DFT results

We ran r2SCAN+rVV10 on Cs$_2$PdF$_4$ (I4/mmm, No. 139) and found that its bulk modulus is 21 GPa.
We ran r2SCAN+rVV10 on CaLaCuSe2S (Cmcm) and found that its bulk modulus is 66 GPa.
When MgTa$_2$S$_4$ (Pnnm, No. 58) is calculated with r2SCAN meta-GGA, the bulk modulus is 99 GPa.
We ran r2SCAN meta-GGA on Ni$_3$AgAs$_2$Se$_2$ (P$\bar{3}$m1, No. 164) (no spin) and found that its bulk modulus is 108 GPa.
We ran r2SCAN+rVV10 on sodium metagallate (I$\bar{4}$2d, No. 122) and found that its bulk modulus is 75 GPa.
When Li$_2$AgAl (F$\bar{4}$3m, No. 216) is calculated with r2SCAN meta-GGA, the bulk modulus is 54 GPa.
When magnesium diarsenate (Cm, No. 8) is calculated with r2SCAN+rVV10, the bulk modulus is 90 GPa.
We ran DFT (PBE) on Cr$_5$MnB$_4$ (P4/m, No. 83) (no spin) and found that its bulk modulus is 303 GPa.
We ran r2SCAN+rVV10 on Cs$_2$HfBr$_4$F$_2$ (I4/mmm, No. 139) and found that its bulk modulus is 13 GPa.
We ran r2SCAN meta-GGA on YIr2B2 (Fddd) (no spin) and found that its bulk modulus is 210 GPa.
When Cs$_3$AuPb$_2$Ge$_2$ (Pmmn, No. 59) is calculated with r2SCAN+rVV10, the bulk modulus is 17 GPa.
When Eu$_3$BN$_3$ (P4/mmm, No. 123) is calculated with r2SCAN meta-GGA, the bulk modulus is 84 GPa.
We ran r2SCAN meta-GGA on TiTa$_2$B$_4$ (Immm, No. 71) and found that its bulk modulus is 286 GPa.
When TiMo$_2$N$_2$ (P$\bar{3}$m1, No. 164) (no spin) is calculated with r2SCAN meta-GGA, the bulk modulus is 315 GPa.
When LuZrIrZn (P4/nmm, No. 129) is calculated with r2SCAN meta-GGA, the bulk modulus is 125 GPa.
When ScPtAs (Pnma, No. 62) is calculated with r2SCAN meta-GGA, the bulk modulus is 147 GPa.
When CdPo (F-43m) is calculated with r2SCAN+rVV10, the bulk modulus is 37 GPa.
When Th3B2C3 (P2/m) is calculated with r2SCAN meta-GGA, the bulk modulus is 126 GPa.
When GdTiSi (P4/nmm) is calculated with r2SCAN meta-GGA, the bulk modulus is 87 GPa.
When trilithium tantalate (P2/c, No. 13) is calculated with r2SCAN meta-GGA, the bulk modulus is 101 GPa.
In the lab, ZnAl2Se4 (I-4) shows a bulk modulus of 43.7 GPa (defect chalcopyrite, second-order Birch-Murnaghan fit, high-pressure X-ray diffraction). When ZnAl2Se4 (I-4) is calculated with r2SCAN meta-GGA, the bulk modulus is 45 GPa.
As measured, MgAl2O4 (Cmcm) has a bulk modulus of 204 GPa (powder, X-ray diffraction in a helium-loaded diamond anvil cell). We ran r2SCAN meta-GGA on MgAl2O4 (Cmcm) and found that its bulk modulus is 218 GPa.
We ran r2SCAN meta-GGA on Cr$_2$Ir$_3$ (P$\bar{3}$m1, No. 164) and found that its bulk modulus is 261 GPa.
We ran r2SCAN+rVV10 on LiPtAuZn (I4/mmm) and found that its bulk modulus is 130 GPa.